Within GGA-PBEsol, Pd₃As₂Se₄ [Pbca] is found to have a volume of 18.9 Å3/atom. Within r²SCAN, Zr₂BeGe₃Se [P4/nmm] is found to have a volume of 17.3 Å3/atom. BaPb₂Hf₂S₇ [Cmc2₁] was studied in r2SCANh, where its volume equals 25.5 Å3/atom. Within r²SCAN, Sr₂ZrSiO₆ [Fm3̄m] is found to have a volume of 11.7 Å3/atom. Within r²SCAN, Rb₂HfF₆ [C2/m] is found to have a volume of 19.5 Å3/atom. Experimentally, Rb2HfF6 (P-3m1) has a volume of 17.43 Å³/atom (diffraction). Zr₂Fe₃Ni [P1] was studied in r²SCAN, where its volume equals 14.7 Å3/atom. Within r²SCAN, LiCuAl2 [Fm-3m] is found to have a volume of 13.4 Å3/atom. Within r²SCAN, Ba₃(BO₃)₂ [R3̄c] is found to have a volume of 16.1 Å3/atom. Hf₂Zr₂WC₅ [P6₃/mmc] was studied in GGA-PBEsol, where its volume equals 11.9 Å3/atom. La₂SiC [Cmcm] was studied in r²SCAN, where its volume equals 23.7 Å3/atom. Within r²SCAN, TaAlB4 [Cmcm] (no spin) is found to have a volume of 8.8 Å3/atom. LiY₇Ni₇TiF₄₀ [P1] was studied in r2SCAN+U, where its volume equals 13.9 Å3/atom. Within r2SCAN+rVV10, LiZnGaSi₃S₃ [C2/m] is found to have a volume of 19.9 Å3/atom. Within r²SCAN, Hf₆Ti₄Ta₂Pd₁₆C [P4/mmm] (ISPIN = 1) is found to have a volume of 16.2 Å3/atom. Y₂Se₃ [Fddd] was studied in HSE06+D3, where its volume equals 27.3 Å3/atom. Within HSE, InAl₃P₄ [P4̄3m] is found to have a volume of 21.7 Å3/atom.